First-principles data

As measured, HfB2 (P6/mmm) has a band gap of 0 eV (a metal, no gap). According to MN12-SX, AlB2-type HfB2 [P6/mmm] has a calculated bandgap energy of 0.00 eV. At the rMS-RPBEl level, trigonal GaAl₃N₂As₂ [P3m1, #156] shows a calculated bandgap energy of 0.00 eV. In experiments on unstrained La4Ti3O12 (R-3), the band gap is 3.95 eV (powder, diffuse reflectance onset). According to PBEsol+U, La4Ti3O12 [R-3] (+2.25% biaxial strain in the (0001) plane) has a calculated bandgap energy of 3.06 eV. According to PBEsol+DMFT, tetragonal Sc₃Mn₂Zn [P4/mmm, #123] has a calculated bandgap energy of 0.00 eV. At the HSE level, trigonal Ca₂CoO₃ [P-3m1, #164] (remark: doubtful) shows a calculated bandgap energy of 4.09 eV. As measured, YNbO4 (C2/c) has an optical gap of 4.4 eV (at an unstated temperature, from Tauc plots of transmittance, on a single crystal). At the rMGGAC level, tetragonal YNbO₄ (yttrium niobate) [I4₁/amd, #141] (+1.5% [100]/[001] shear strain) shows a calculated bandgap energy of 4.75 eV. At the GGA-PBEsol level, tetragonal CsC₂ [I4/mmm, #139] shows a calculated bandgap energy of 0.00 eV. According to r²SCAN, rhombohedral Lu₂Al₂GaN₅ [R-3m, #166] has a calculated bandgap energy of 1.47 eV. When unstrained MgTe (β, wurtzite, P63mc) is measured, the band gap is 3.49 eV (direct). At the mTASK level, wurtzite magnesium telluride (+1.5% [11-20]/[0001] shear strain) shows a calculated bandgap energy of 5.28 eV. According to DD-r2SCANH, cubic perovskite rubidium magnesium chloride ((110) biaxial strain, ε = +1%) has a calculated bandgap energy of 7.83 eV. At the HSE level, tetragonal Zr₄NiGe [I422, #97] shows a calculated bandgap energy of 0.00 eV. In experiments on BaO (Fm-3m), the band gap is 4.2 eV (single crystal). According to evGW0@r2SCAN, NaCl-type barium oxide has a calculated bandgap energy of 3.29 eV. According to PBE0, MgCd3SeTe3 [R3m] (+2.4% shear strain between [11-20] and [0001]) has a calculated bandgap energy of 2.30 eV. At the HSE level, tetragonal Ca₄GeS₅ [I4, #79] shows a calculated bandgap energy of 2.69 eV. At the HSE level, monoclinic AlGa₃TiO₈ [Cm, #8] shows a calculated bandgap energy of 4.27 eV. At the HSE level, monoclinic Ag₂Ga₂S₃Te [C2, #5] ((001) biaxial strain, ε = -1.5%) shows a calculated bandgap energy of 1.98 eV. According to HISS, monoclinic V₅Ni [P2/m, #10] ((001) biaxial strain, ε = +1.5%) has a calculated bandgap energy of 0.00 eV. According to HSE, orthorhombic Pb₃SeO₄I₂ [Amm2, #38] has a calculated bandgap energy of 2.16 eV. According to GGA-PBEsol, tetragonal AgCuAl₂ [I4/mmm, #139] (at the lattice parameters of AgCuZn₂) has a calculated bandgap energy of 0.00 eV. At the HSE12s level, trigonal Y₃PdAg₂ [P-3m1, #164] shows a calculated bandgap energy of 0.00 eV. At the HSE level, Pd3In [Pm-3m] (+2% uniaxial strain along [001], other dimensions held) shows a calculated bandgap energy of 0.00 eV. According to HSE12, tetragonal CdZn₂SeTe₂ [I-4m2, #119] has a calculated bandgap energy of 1.98 eV. According to M06-SX, hexagonal ordered Sn₀.₂₅Si₀.₇₅ [P-6m2, #187] (+1% [0001] uniaxial strain) has a calculated bandgap energy of 0.00 eV. In the lab, AlSb (F-43m) shows a band gap of 1.6 eV (300 K). According to LDA, zinc-blende aluminum antimonide has a calculated bandgap energy of 1.17 eV. According to HSE, rhombohedral La₄Sc [R-3m, #166] (under 1.5 GPa pressure) has a calculated bandgap energy of 0.00 eV. According to r²SCAN, monoclinic MgSn₂ [C2/m, #12] (at the lattice parameters of InSn₂) has a calculated bandgap energy of 0.00 eV. At the rVV10+U level, PbSnSeTe [R-3m] shows a calculated bandgap energy of 0.00 eV. At the MS-B86bl level, cubic Nb₆RhNi [Pm-3, #200] shows a calculated bandgap energy of 0.00 eV. At the HSE level, MgCdO2 [Pmmn] shows a calculated bandgap energy of 2.35 eV. According to HSE, orthorhombic CsNiH [Cmcm, #63] (remark: doubtful) has a calculated bandgap energy of 0.64 eV. According to HSE, MnAu5 [P-62m] (+6.75% shear strain between [0001] and [1-100]) has a calculated bandgap energy of 0.00 eV. According to evGW0@r2SCAN, trigonal Ga₂AlPAs₂ [P3m1, #156] ((0001) biaxial strain, ε = -0.75%) has a calculated bandgap energy of 1.76 eV.